Simulation summary

crystal	space group	case	method	remark	result	experiment
orthorhombic tantalum(V) oxide	Cmmm	-	vdW-DF2	-	volume 14.6 Å^3/atom	Ta2O5 (Pmmm): volume = 12.73 Å³/atom (diffraction)
AsPV2O8	Amm2	-	revTPSS	doubtful: it includes the strain energy of another functional's geometry	excess enthalpy over a mechanical mixture of Cmcm PVO4 and Cmcm AsVO4 7.501 meV/atom	-
trigonal Ge5Sn	P3m1	(11-20) slab, H-passivated thin film, t = 4.1 Å	PBEsol	-	ionization potential 4.90 eV	-
wulfenite (lead molybdenum oxide)	-	(001) slab, film 6.0 angstroms in thickness	PBE	doubtful: it includes the strain energy of another functional's geometry	γ_surf 0.27 J m⁻²	-
SrCu2Ga	R-3m	(11-20) surface, 6.4 Å film	PBEsol	-	WF 3.51 eV	-
monoclinic gallium monoselenide	Cm	-	PET-OMat-S+D3(BJ) (machine-learned potential)	-	highest Γ-point phonon frequency of the simulation cell 299.7 cm-1	-
trigonal InGa3Te2Se2	P3m1	-	PET-OMat-S+D3(BJ) (machine-learned potential)	-	bulk elastic modulus 29 GPa	-
rhombohedral cadmium diiodide	R3m	isolated sheet, 2-layer slab	PBE+D3(BJ)	-	avg. NN distance rNN 3.003 Å; out-of-plane distance between the outermost atoms 10.34 Å; average layer-to-layer distance 6.861 Å	-
wurtzite boron nitride	-	(10-10) slab, film 4.4 angstroms in thickness	PBEsol	-	avg. NN distance rNN 1.417 Å; slab thickness d between the centres of the outermost atoms 3.914 Å; shortest interatomic contact 1.417 Å	-
PbSnSSe	R3m	(11-20) surface, 4.3 Å film	PBE0@PBE	-	ionization potential 5.49 eV	-
trigonal InGaSc2N4	P3m1	Si_Ga, substitution level 1/4	PBEsol	-	lattice parameter a 3.429 Å; c 10.74 Å; mean distance between the dopant and its 4 nearest neighbours 1.825 Å; atomic volume change ΔΩ/Ω0 -0.273 %	-
monoclinic Sb4Se3Te2S	Pm	-	PBE+D3(BJ)	-	density 6.094 g/cc; avg. NN distance rNN 2.814 Å; lattice parameter a 7.060 Å; lattice parameter b 4.083 Å; c 9.847 Å; cell angle beta (conventional cell) 103.9 deg	-